With PBE+U, we obtain for MnRh$_2$Ba$_3$O$_9$ (P6$_3$/mmc) a volume of 14.1 Å³ per atom. With PET-OMat-S (machine-learned potential), we obtain for Sn$_2$Mn$_3$V$_3$ (P$\bar{6}$m2) (under biaxial strain of -0.8% in the (0001) plane) a volume of 14.4 Å³ per atom. When unstrained OsSb2 (Pnnm) is measured, the volume is 21.24 Å³/atom (298 K, diffraction). Calculations on OsSb2 (Pnnm) (+2% uniaxial strain along [100]) with PET-OMat-S (machine-learned potential) yield a volume of 22.3 Å³ per atom. With LDA, we obtain for CePtIn (P-62m) a volume of 21.3 Å³ per atom. With PBE, we obtain for EuGd$_2$O$_3$ (Imm2) ([100] axis strained uniaxially by +3%) a volume of 20.1 Å³ per atom. In experiments on AgBiSe2 (R-3m), the volume is 24.77 Å³/atom (diffraction). With MACE-MPA-0 (machine-learned potential), we obtain for rhombohedral AgBiSe2 (R-3m) a volume of 25.3 Å³ per atom. With PET-OMAD-S (machine-learned potential), we obtain for NbWCN (Pmm2) a volume of 10.6 Å³ per atom. With PBEsol, we obtain for Zn$_3$Mn$_2$VTi$_2$ (Amm2) (under biaxial strain of +3% in the (001) plane) (remark: doubtful) a volume of 13.8 Å³ per atom.